Calculated properties

Crystal & Space group & System & Theory & Remark & Result & experiment \\
\hline
MoWS$_{3}$Se & No. 156 & neutral Se-on-Mo antisite (Se$_\text{Mo}$) (next to 6 S), 36-site supercell & r²SCAN+D3(BJ) & - & total spin moment m$_{s}$ of the cell 0.076 μ_B; largest on-site spin moment 0.033 μ_B & - \\
HfZr2Si3N8 & P1 & - & DFT (PBEsol) & - & average distance from Hf to its 4 nearest neighbors 2.087 angstrom & - \\
NaS$_{2}$ & No. 122 & neutral vacant Na site (Va$_\text{Na}$) (4-fold site), 24-site supercell & DFT (PBE) & - & total spin moment m$_{s}$ of the cell 0.999 μ_B; largest on-site spin moment 0.081 μ_B & - \\
WTiO$_{4}$(100) surface & No. 119 & 3.9 Å thick layer & r2SCAN meta-GGA & - & N(E) within ~0.2 eV of E$_{F}$ 0.441 states/eV per atom & - \\
δ-CsPbI$_{3}$(010) surface & - & 4.8 Å thick layer & HSE06@PBE & - & valence band maximum below the vacuum level 6.48 eV & CsPbI3 (orthorhombic perovskite, Pnma): ionisation energy = 6.25 eV (film, UPS with fitted band onset) \\
SiC & No. 156 & N substitutional on C (N$_\text{C}$) (site 4 of 5), site fraction 1/20 & revPBE & doubtful & total spin moment m$_{s}$ of the cell 0.124 μ_B; largest on-site spin moment 0.012 μ_B & - \\
ThPd2Si2 & I4/mmm & Pt substituting for Pd, 1 in 10 & DFT (PBEsol) & - & N(E) within ~0.4 eV of E$_{F}$ 0.489 states/eV per atom & - \\
ordered In$_{0.5}$Al$_{0.5}$N & No. 156 & C substitutional on N (C$_\text{N}$) (next to 3 Al and 1 In), site fraction 1/18 & DFT (PBEsol) & - & lattice parameter a 3.309 angstrom; unit cell dimension c 5.473 angstrom; average bond length at the dopant site (4 nearest neighbors) 2.043 angstrom; relative change in volume per atom 0.557 % & - \\